Calculated properties

hybrid DFT (HSE06) run on La₄Cu₄O₄SSe₃ in No. 99, under uniaxial strain of -0.8% in the [110] direction finished: me* = 0.49 mₑ
DFT (PBEsol) run on RbTiPO5 in Pna21, at 5 GPa finished: a-axis length = 12.72 Å, lattice parameter b = 6.389 Å, c = 10.40 Å, theoretical density = 3.841 g/cm³, average nearest-neighbor distance = 1.747 Å, d_min(P–first shell) = 1.528 Å [lab value: RbTiPO5 (KTP type, Pna21) at ambient pressure: density 3.64 g/cm³; RbTiPO5 (Pna21): a = 12.963, b = 6.503, c = 10.562 Å (293 K, diffraction, on the paper's own axes)]